Crystal  Symmetry  System  Method  Remark  Result  lab value
tetragonal BaCuAl3  I4mm  -  DFT (r2SCAN)  -  volume per atom 22.0 Å³ per atom  -
tetragonal Mg2Y2ZnAu3  I4mm  -  r2SCAN+SOC  -  E_f -0.65 eV per atom  -
cubic PdIn2  Fm-3m  -  hybrid DFT (HSE06)  -  wavenumber of the lowest-lying optical phonon at the Brillouin zone centre (negative if imaginary) 127.0 cm⁻¹  -
Mg3HgZn4Te8  P3m1  -  PBE0-1/3  -  theoretical E_g 2.64 eV  -
Ti2Ni3Pd3  C222  -  OFR2  -  theoretical E_g 0.00 eV  -
CdZrNi2  P4/mmm  -  hybrid DFT (HSE06)  -  wavenumber of the lowest-lying optical phonon at the Brillouin zone centre (negative if imaginary) 91.12 cm⁻¹  -
RbKPtC2  P3m1  -  hybrid DFT (HSE06)  -  theoretical E_g 1.76 eV  -
monoclinic Li5CuO4  C2/m  -1.5% biaxial strain in (100), no Poisson relaxation  hybrid DFT (HSE06)  -  wavenumber of the lowest-lying optical phonon at the Brillouin zone centre (negative if imaginary) 263.1 cm⁻¹  -
orthorhombic InGaSb2  Pmm2  -  DFT (r2SCAN)  -  N(E) within ~0.2 eV of E_F 0.369 states/eV per atom; average Fermi velocity 10.64 10⁵ m/s  -
rhombohedral NaRhF6  R-3  (0001)-plane biaxial strain: -1.6%  DFT (r2SCAN)  -  unit cell dimension a 5.058 Å; cell length c 14.93 Å; mass per unit volume 3.613 g/cc; ⟨d_NN⟩ 1.918 Å; d_min(Rh–first shell) 1.867 Å; distance from Rh to its farthest first-shell neighbor 1.867 Å  unstrained NaRhF6 (R-3): a = 5.24, c = 14.62 Å (powder XRD)
rhombohedral Pb3SiGe4  R3m  -  PET-OMAD-S (machine-learned potential)  without LO-TO splitting  ω_max(Γ) 386 cm⁻¹  -
tetragonal copper(I) tetraiodomercurate(II)  -  +1.5% strain applied along the [001] axis  hybrid DFT (HSE06)  -  theoretical E_g 1.92 eV  Cu2HgI4 (I-42m): band gap 1.96 eV (film, optical measurement)